| Crystal | Symmetry | Case | Method | Remark | Result | experimental value |
|---|---|---|---|---|---|---|
| As₃Cd₂Ge₂P | C2, no. 5 | - | HSE06 with spin-orbit coupling where it matters, at 300 K | - | density-of-states mass of the holes in HSE06 0.25 mₑ | - |
| Cu₂Ga₃Hf₂ | I4/mmm, no. 139 | (110) slab | DFT (r2SCAN) | on (110), next to Hf | energy of H2O's fragments side by side in r2SCAN -2.26 eV | - |
| CaO₄Y₂ | Fd3̄m, no. 227 | - | a hybrid's calculation of manganese's light (HSE06 ΔSCF on r2SCAN+U's structure, scaled to measurement) | - | energy of Mn²⁺'s emission 2.541 eV | - |
| AlAsGaP | R3m, no. 160 | (011̄5) slab | DFT (r2SCAN) | may be polar | surface energy 1.1 J/m2 | - |
| BaN₂Zr | P4/nmm, no. 129 | - | DD-r2SCANH with spin-orbit coupling | - | theoretical band gap 2.3 eV | band gap = 1.97 eV (polycrystal, optical absorption edge) |
| Ag₃AuLa | P2₁/m, no. 11 | - | DFT (r2SCAN) | - | energy of formation -0.4 eV/atom | - |
| As₃In₅Se₃ | Pmm2, no. 25 | (110) slab | DFT (r2SCAN) | - | adsorption energy of whole H2 in r2SCAN -0.08 eV | - |
| HoHfN2 | P4/mmm | - | DFT (r2SCAN) | - | volume 13 Å³/atom | - |
| CoErSi | Pnma, no. 62 | (102) slab | DFT (r2SCAN) | - | surface energy 1.7 J/m2 | - |
| O₃Sc₂ | R3̄c, no. 167 | non-spin-polarized | DFT (r2SCAN) | - | volume 12 Å³/atom | O3Sc2 (Ia-3): volume = 11.89 Å³/atom (296 K, diffraction) |
| Hg₇Tl₅ | C2/m, no. 12 | - | r2SCAN+rVV10 | - | volume 27 Å³/atom | - |
| B₂BaRh₂ | I4/mmm, no. 139 | - | r2SCANh | - | theoretical band gap 0.0 eV | - |